1. Zn2NBr (space group Pna2_1, orthorhombic): r²SCAN spontaneous polarization Ps 1.6 μC/cm², switching energy barrier ΔE (upper limit) 0.0 meV atom⁻¹, potential-well depth of the polar phase (upper limit) 0.0 meV atom⁻¹, energy of the nonpolar reference structure relative to the polar phase 0.0 meV atom⁻¹
2. Be4TeO7 (space group F-43m, cubic), temperature: 600 K: r²SCAN frequency below which phonons contribute 50% of κL in 100 nm grains 172 cm-1, frequency below which phonons contribute 90% of κL in 100 nm grains 491 cm-1
3. Sr2Nb2O7 (space group Cmcm): r²SCAN (remark: has imaginary modes; without LO-TO splitting) maximum zone-center phonon frequency (no LO-TO splitting) 858 cm-1 [expt.: Sr2Nb2O7 (Cmc21): highest zone-centre phonon = 864.9 cm⁻¹ (300 K, Raman scattering)]
4. CmHBr2 (space group P6_3/mmc, hexagonal): r2SCAN+rVV10 max. phonon frequency 1193 cm-1, highest zone-centre LO frequency 1193 cm-1, average phonon frequency 340 cm-1, θD (from mean phonon frequency) 651 K, maximum phonon gap width Δω_max 621 cm-1, phonon zero-point energy EZP 63.2 meV atom⁻¹
5. sodium uranium oxide Na8UO6 (space group R-3, rhombohedral), temperature: 600 K: r2SCAN+rVV10 frequency below which phonons contribute 50% of κL in 100 nm grains 47 cm-1, frequency below which phonons contribute 90% of κL in 100 nm grains 138 cm-1
6. MgZnSnSe4 (space group I-4), at 600 K: r2SCAN+rVV10 frequency below which phonons contribute 50% of κL in 100 nm grains 40 cm-1, frequency below which phonons contribute 90% of κL in 100 nm grains 81 cm-1
7. manganese gallium aluminum oxide MnGaAlO4 (space group Cmcm, orthorhombic), temperature: 300 K: r2SCAN+U median group velocity of heat-carrying phonons along the direction of lowest thermal conductivity 2.5 km s⁻¹, median relaxation time of heat-carrying phonons along the lowest-κ direction 12 ps
8. Y3MnAlS7 (space group P63), at 600 K: r²SCAN frequency ω at which the normalized cumulative κL reaches 50% 42 cm-1, frequency ω at which the normalized cumulative κL reaches 90% 100 cm-1
9. zinc beryllium sulfide ZnBeS2 (space group Cm, monoclinic): r²SCAN 1D u_rms(Zn) at 298 K 0.093 angstrom, 1D u_rms(Be) at 298 K 0.092 angstrom, 1D u_rms(S) at 298 K 0.079 angstrom
10. AuBaTeF (space group P4/nmm, tetragonal), n-type carriers: HSE06+SOC S (600 K, doping 1e+18 cm⁻³) -505 μV K⁻¹, S (600 K, doping 1e+19 cm⁻³) -309 μV K⁻¹, S (600 K, doping 1e+20 cm⁻³) -135 μV K⁻¹, S (600 K, doping 1e+21 cm⁻³) -43 μV K⁻¹
11. CuAu-ordered GaAlAs2 (space group P-4m2): r²SCAN frequency of the highest polar LO mode 394 cm-1
12. In7RhGeO8 (space group F-43m), electrons: HSE06+SOC S (600 K, doping 1e+18 cm⁻³) -383 μV K⁻¹, S (600 K, doping 1e+19 cm⁻³) -196 μV K⁻¹, S (600 K, doping 1e+20 cm⁻³) -64 μV K⁻¹